Calculated properties

Q: What does r2SCAN give for GeIrO3 [P-3m1]?
A: The mean atomic volume is 12.0 Å³ per atom.

Task: estimate the r²SCAN+rVV10 result for NiTi2Te4 [#164].
Answer: mean atomic volume 23.1 Å³ per atom

Task: estimate the r2SCAN result for In4B [#65].
Answer: mean atomic volume 22.6 Å³ per atom

Q: What does r2SCAN give for Ca3WInAs5 [#176]?
A: The mean atomic volume is 25.4 Å³ per atom.

In the lab, CuSiO3 (R-3) shows a volume of 15.50 Å³/atom (diffraction).
Q: What does r2SCAN give for black dioptase (copper metasilicate)?
A: The mean atomic volume is 15.6 Å³ per atom.

Task: estimate the r2SCAN result for TbFeC [#131].
Answer: mean atomic volume 16.1 Å³ per atom

Q: What does r²SCAN+U give for Cu2OsTaO6 [#148]?
A: The mean atomic volume is 10.8 Å³ per atom.

Q: What does r2SCAN give for SrIn2GeO6 [#43]?
A: The mean atomic volume is 13.6 Å³ per atom.

Task: estimate the r2SCAN result for SrMg2Ge [#194].
Answer: mean atomic volume 26.3 Å³ per atom

Task: estimate the r²SCAN+rVV10 result for Rh2Si2Se [#11].
Answer: mean atomic volume 16.6 Å³ per atom

Q: What does r2SCAN give for CoCuGa3 [#156]?
A: The mean atomic volume is 14.0 Å³ per atom.

Task: estimate the PBEsol result for LiFe3PdAl5 [#160].
Answer: mean atomic volume 12.4 Å³ per atom

Task: estimate the r²SCAN+rVV10 result for NiGaAlS4 [#91].
Answer: mean atomic volume 17.4 Å³ per atom

Q: What does r2SCAN give for Ti7Ge [#8]?
A: The mean atomic volume is 16.6 Å³ per atom.

Task: estimate the r2SCAN result for Mn3NbO6 [C2/c].
Answer: mean atomic volume 11.5 Å³ per atom

Q: What does r²SCAN+U give for Ti2OsO6 [#31]?
A: The mean atomic volume is 10.6 Å³ per atom.